(001)-oriented Ti3Nb2N5 surface [Immm], 22.8 Å thick layer
functional: DFT (PBEsol)
γ_surf: 2.8 J/m²

WS2 [P63/mmc], sheet, 3 layers
functional: HSE06@PBE
E_vac − E_VBM: 5.3 eV
expt.: WS2 (R3m): ionisation energy 5.74 eV (film, 1 layer)